Simulation summary

rVV10 predicts that C₆H₈Cl₂N₂Pt (P2/c) has an electron effective mass of 1.51 m_0.

DFT-PBEsol predicts that TiMnPd₆ (P4/mmm) has a lowest optical-branch frequency at the BZ center (negative for an imaginary mode) of 106.0 cm-1.

PET-OMat-S (machine-learned potential) predicts that gamma''-NbNi₃ (I4/mmm) (-2% strain applied along the [001] axis) has a volume per atom of 12.3 Å^3/atom. Measurements on unstrained NbNi3 (I4/mmm) find a volume of 12.14 Å³/atom (diffraction).

DFT-PBEsol gives YSeO₃F (P-1) a 50th-percentile optical transition energy of 9.204 eV.

DFT-PBEsol predicts that Tl₂LiAlH₆ (Fm-3m) has a hole eff. mass (directional harmonic avg.) of 0.383 m_0, a Hill shear modulus of 19.00 GPa, an E_Hill of 48.99 GPa, a C11 of 54.48 GPa and a C12 of 30.79 GPa.

PET-OMat-S (machine-learned potential) predicts that CaPd3B (Pm-3m) has a formation energy from the elements of -0.55 eV per atom.

DFT-PBEsol gives Sc2MnNi3 (Cmmm) (+0.8% uniaxial strain along [001]) a volume per atom of 14.0 Å^3/atom.

DFT (LDA) predicts that a two-dimensional (2D) nanosheet of Ta₃TeSeS₄ has a calculated band gap of 0.00 eV.

DFT (LDA) gives AuRhGeS4 (Imma) (-2.25% biaxial strain in the (100) plane, other dimensions held) a calculated band gap of 0.42 eV.

MACE-MPA-0 (machine-learned potential) predicts that NbAs2 (C2/m) (started as C2/m) has a volume per atom of 18.1 Å^3/atom. As measured, NbAs2 (C2/m) has a volume of 18.01 Å³/atom (295 K, diffraction).

DFT-PBEsol gives LiBa4Bi3O12 (Im-3m) a volume per atom of 15.3 Å^3/atom.

DFT (r2SCAN) predicts that NbRu₂Al₃ (P4/mmm) (under +1.12% shear between [001] and [100]) has a mean nearest-neighbour (NN) spacing of 2.585 angstrom, a minimum distance from Al to its nearest neighbors of 2.513 angstrom and a longest Al bond length in the first coordination shell of 2.983 angstrom.

DFT (LDA) predicts that C₂₄H₁₈NPS (P-1) (at 1 GPa) has a hole eff. mass (directional harmonic avg.) of 3.613 m_0.

DFT (r2SCAN) gives Ta₂MoGe₂Si₄ (C2) (at 3 GPa) a longest Mo bond length in the first coordination shell of 2.841 angstrom and a dilatation ΔV/V of -1.535 %.

mBJ gives CdMg3O4 (Pmm2) a 50th-percentile optical transition energy of 11.04 eV.

DFT-PBEsol gives MnAg₅Al (P4/mmm) an incompressibility of 101 GPa.